{"compound": "Ba₃Ge₄", "space_group": "Cmmm, no. 65", "measured": "volume = 31.12 Å³/atom (diffraction)", "method": "r2SCAN", "volume [Å³/atom]": 31.6}
{"compound": "Na2AlGaSSe3", "space_group": "P1", "method": "MACE-MPA-0 (machine-learned potential)", "volume [Å³/atom]": 25.9}
{"compound": "LaLuO₃", "space_group": "P3m1, no. 156", "system": "+1.5% [112̄0] uniaxial strain", "method": "AM05", "remark": "doubtful", "electron effective mass [m_e]": 1.11}
{"compound": "orthorhombic PbO", "system": "pressure: 1 GPa", "measured": "PbO (P4/nmm) at ambient pressure: smallest direct gap = 2.84 eV (300 K, optical absorption)", "method": "HSE06", "calculated smallest direct gap [eV]": 3.120}
{"compound": "palmierite-type Ba3Nb2O8", "space_group": "R-3m", "method": "MS2", "formation energy [eV/atom]": -2.96}
{"compound": "Y₂SeH₄", "space_group": "R3̄m, no. 166", "system": "constrained to the La₂SeH₄ lattice", "method": "HSE06", "calculated smallest direct gap [eV]": 2.305}
{"compound": "NbPt₃", "space_group": "Pm3̄m, no. 221", "system": "-0.75% [001] uniaxial strain", "method": "HSE06", "calculated band gap [eV]": 0.00}
{"compound": "MgAl2ZrO6", "space_group": "P-3m1", "method": "r2SCAN", "formation energy [eV/atom]": -3.21}
{"compound": "Tl₄IrS₄", "space_group": "C2/m, no. 12", "method": "HSE06", "density of states within about 0.2 eV of the Fermi level [states/eV per atom]": 0.353}
{"compound": "Pb₅S₂SeTe₂", "space_group": "I4mm, no. 107", "method": "PBEsol", "hole mass (harmonic mean over directions) [m_e]": 0.230}
{"compound": "Sr₄As₂ClBr", "space_group": "P1̄, no. 2", "system": "pressure: 3 GPa", "method": "r2SCAN", "volume [Å³/atom]": 29.5}
{"compound": "Co₄PtMn₃", "space_group": "R3m, no. 160", "method": "r2SCAN", "magnetic moment [μB/atom]": 2.41}
{"compound": "W₂TiS₅Te", "space_group": "Cm, no. 8", "system": "ε_biax = +1% in the (001) plane, all other strains zero", "method": "GFN1-xTB (tight binding)", "remark": "doubtful: it relaxed to a cell whose proportions differ from the given one's by over 8%", "energy relative to the unstrained cell [meV/atom]": 1.793, "mean in-plane stress, positive in tension [GPa]": 1.592}
{"compound": "PbZnTe2", "space_group": "Amm2", "method": "PET-OMAD-S (machine-learned potential)", "remark": "doubtful: it includes the strain energy of another functional's geometry", "formation energy [eV/atom]": -0.17}
{"compound": "CrNiF6", "space_group": "R-3", "system": "-2% biaxial strain in the (0001) plane", "method": "HSE06", "magnetic moment [μB/atom]": 0.00}
{"compound": "In₂HfSiO₇", "space_group": "Cm, no. 8", "system": "+1.6% [001] uniaxial strain", "method": "r2SCAN", "volume [Å³/atom]": 13.6}